According to LDA, ZnBeSe2 (zinc beryllium selenide) [I-42d] has a V/N of 18.8 Å³ per atom. According to r2SCAN, intermetallic TiNbWCu [Pmmm] has a V/N of 15.5 Å³ per atom. According to r2SCAN, C40 tungsten disilicide (ε_biax = +1% in the (10-10) plane) has a V/N of 13.5 Å³ per atom. Experiment gives unstrained WSi2 (I4/mmm) a volume of 13.48 Å³/atom (diffraction). According to PET-MAD-S 1.6 (machine-learned potential), intermetallic VMoCu2Al2 [P4mm] has a V/N of 13.6 Å³ per atom. At the r2SCAN level, BaCu2AsP [I4mm] shows a V/N of 20.1 Å³ per atom. According to PBEsol, Sn2PbSiO8 [Cmm2] has a V/N of 11.4 Å³ per atom. At the HSE06 level, YCu5Te (yttrium copper telluride) [P4/mmm] shows a V/N of 18.2 Å³ per atom. At the r²SCAN+D4 level, Na2SiSeO6 [R3] (ε_biax = +2.25% in the (11-20) plane) shows a V/N of 10.8 Å³ per atom. At the PBEsol level, Pr2Zn2Al4SiGe [Amm2] shows a V/N of 18.5 Å³ per atom. According to PBEsol, chalcopyrite AgAlSe2 [I-42d] (+2% uniaxial strain along [100]) has a V/N of 24.1 Å³ per atom. In experiments on unstrained AgAlSe2 (I-42d), the volume is 23.83 Å³/atom (diffraction). At the HSE06 level, PdSb2 [Pnnm] (+1.2% uniaxial strain along [010]) shows a V/N of 23.6 Å³ per atom. Experiment gives unstrained PdSb2 (Pa-3) a volume of 22.45 Å³/atom (diffraction). According to r2SCAN, Ag2B2Se3S [P1] has a V/N of 21.4 Å³ per atom. According to LDA, HgPbSn2Te4 [P2/m] has a V/N of 29.5 Å³ per atom. At the PET-MAD-S 1.6 (machine-learned potential) level, ZnTaN2 (zinc tantalum nitride) [I41/amd] shows a V/N of 10.1 Å³ per atom. At the MACE-MPA-0 (machine-learned potential) level, InAl2NAs2 [Cm] (remark: doubtful: it relaxed to a cell whose proportions differ from the given one's by over 8%) shows a V/N of 19.4 Å³ per atom. According to LDA, aluminum diboride (AlB2) [P6/mmm] (uniaxial [11-20] strain of +1.2%) has a V/N of 8.4 Å³ per atom.